Computed values

Formula & Space group & Case & expt. & Theory & Remark & Result \\
\hline
MgMoF6 & P-31c & - & - & HSE & - & theoretical E_gap (HOMO-LUMO) 2.220 eV; largest local magnetic moment (spin contribution) 1.295 Bohr magnetons \\
ZrS3 & P21/m & I dopant on a S site (IS) (site 2 of 3), 1 of 24 replaced & - & r2SCAN+D3(BJ) & - & theoretical E_gap (HOMO-LUMO) 0.000 eV \\
InGaSe3 & P21/m & Mg dopant on an In site (MgIn), 1 of 8 replaced & - & HSE06+D3(BJ) & - & theoretical E_gap (HOMO-LUMO) 0.000 eV \\
ordered In0.5Ga0.5Se & P3m1 & Bi dopant on a Se site (BiSe) (site 4 of 4), 1 of 16 replaced & - & rev-vdW-DF2 & doubtful: the moment doesn't fit the electron count, so bands are partly filled on this k-mesh & theoretical E_gap (HOMO-LUMO) 0.000 eV \\
HP3-SiS2 & - & Rh dopant on a Si site (RhSi), 1 of 8 replaced & - & DD-r2SCANH & doubtful: the run may have ended in a false, metastable or unconverged electronic or spin state & theoretical E_gap (HOMO-LUMO) 0.000 eV \\
Na2Li2RuO4 & C2/m & Mg substituting for Li, 1 in 6 & - & HSE & not the ground state & theoretical E_gap (HOMO-LUMO) 0.511 eV; total magnetization of the cell 5 Bohr magnetons; largest local magnetic moment (spin contribution) 1.257 Bohr magnetons \\
Sr6Sn2O & P21/c & neutral Sr vacancy (VSr) (site 2 of 3), 36 atoms per supercell & - & r²SCAN & - & theoretical E_gap (HOMO-LUMO) 0.118 eV \\
PbO2 & Pnnm & - & - & AM05 & - & theoretical E_gap (HOMO-LUMO) 0.097 eV \\
BeHg3S4 & I-42m & Bi substituting for Hg (site 1 of 2), 1 in 24 & - & HSE & - & theoretical E_gap (HOMO-LUMO) 0.000 eV \\
SnGe5 & P1 & neutral Ge vacancy (VGe) (site 5 of 10), 36 atoms per supercell & - & r²SCAN & - & theoretical E_gap (HOMO-LUMO) 0.000 eV \\
Rb2Mn3O4 & P-1 & - & - & GGA-PBEsol & not the ground state; doubtful: the moment doesn't fit the electron count, so bands are partly filled on this k-mesh & theoretical E_gap (HOMO-LUMO) 0.000 eV \\
Mo3S3Se2Te & P3m1 & - & - & HSE06+D3(BJ) & - & theoretical E_gap (HOMO-LUMO) 0.099 eV \\
ordered Hg0.4Zn0.6Se & Cm & Cd dopant on a Zn site (CdZn) (site 1 of 3), 1 of 9 replaced & - & GGA-PBEsol & - & theoretical E_gap (HOMO-LUMO) 0.000 eV \\
Sr2BeP2 & Cmc21 & - & - & SCAN+rVV10 & - & theoretical E_gap (HOMO-LUMO) 0.000 eV \\
AgCuHgGeS4 & I-4 & Zn dopant on a Cu site (ZnCu), 1 of 4 replaced & - & GGA-PBEsol & - & theoretical E_gap (HOMO-LUMO) 0.000 eV \\
NiMoF6 & R-3 & - & - & HSE & - & theoretical E_gap (HOMO-LUMO) 2.287 eV; largest local magnetic moment (spin contribution) 1.785 Bohr magnetons \\
ScSbTe & I4/mmm & Se dopant on a Te site (SeTe), 1 of 10 replaced & - & r2SCAN+D3(BJ) & - & theoretical E_gap (HOMO-LUMO) 0.000 eV \\
HfVO4 & C2/m & N dopant on an O site (N_O) (site 1 of 4), 1 of 24 replaced & - & HSE12 & - & theoretical E_gap (HOMO-LUMO) 3.803 eV; total magnetization of the cell 5 Bohr magnetons; largest local magnetic moment (spin contribution) 0.797 Bohr magnetons \\
monoclinic wolframite-type CuWO4 & P2/c & - & CuWO4 (triclinic cuproscheelite, P-1): ordered moment 0.67 μB (for Cu) & CAM-B3LYP & not the ground state & theoretical E_gap (HOMO-LUMO) 6.080 eV; largest local magnetic moment (spin contribution) 0.795 Bohr magnetons \\
SrNi4O8 & R-3m & - & - & GGA-PBEsol & doubtful: the moment doesn't fit the electron count, so bands are partly filled on this k-mesh & theoretical E_gap (HOMO-LUMO) 0.000 eV \\
W2S2SeTe & P3m1 & - & - & M05-2X & - & theoretical E_gap (HOMO-LUMO) 2.857 eV \\
CdSnAs2 & P-4m2 & neutral Cd vacancy, 32-atom cell & - & HSE & doubtful: the moment doesn't fit the electron count, so bands are partly filled on this k-mesh & theoretical E_gap (HOMO-LUMO) 0.000 eV; total magnetization of the cell 0.750 Bohr magnetons; largest local magnetic moment (spin contribution) 0.052 Bohr magnetons \\
CrGaF4 & C2/c & Si substituting for Ga, 1 in 6 & - & PBE0-1/3 & - & theoretical E_gap (HOMO-LUMO) 3.428 eV; total magnetization of the cell 19 Bohr magnetons; largest local magnetic moment (spin contribution) 3.331 Bohr magnetons \\
layered LiNbO2 & - & Cd dopant on a Nb site (CdNb), 1 of 8 replaced & - & AM05 & - & theoretical E_gap (HOMO-LUMO) 0.000 eV \\
BaMo6Te6 & P-6 & neutral Te-on-Mo antisite (site 1 of 2), 26-atom cell & - & optB88-vdW & - & theoretical E_gap (HOMO-LUMO) 0.147 eV \\
Nb2RuSi2 & C2/m & neutral H interstitial defect (H_i), 30 atoms per supercell & - & HSE & - & theoretical E_gap (HOMO-LUMO) 0.000 eV \\
Cu2HgSnS4 & I-42m & Pb dopant on a Sn site (PbSn), 1 of 4 replaced & - & LDA & - & theoretical E_gap (HOMO-LUMO) 0.000 eV \\
Sr2Hf3O8 & C2/m & P substituting for O (site 2 of 3), 1 in 16 & - & DD-RSH-CAM & - & theoretical E_gap (HOMO-LUMO) 3.055 eV; total magnetization of the cell 1 Bohr magnetons; largest local magnetic moment (spin contribution) 0.345 Bohr magnetons \\
Zn3S2Se & P31m & Sb dopant on a Zn site (SbZn) (next to 4 S), x_Sb = 16.7% & - & GGA-PBEsol & - & theoretical E_gap (HOMO-LUMO) 0.000 eV \\
Y3TaO7 & Cmcm & Mo dopant on a Ta site (MoTa), 1 of 4 replaced & - & HSE & - & theoretical E_gap (HOMO-LUMO) 2.093 eV; total magnetization of the cell 1 Bohr magnetons; largest local magnetic moment (spin contribution) 0.822 Bohr magnetons \\
Hg4SSe2Te & P1 & - & - & HSE & - & theoretical E_gap (HOMO-LUMO) 0.000 eV \\
K2UF6 & P-62m & - & - & PBEsol+U & - & theoretical E_gap (HOMO-LUMO) 3.534 eV \\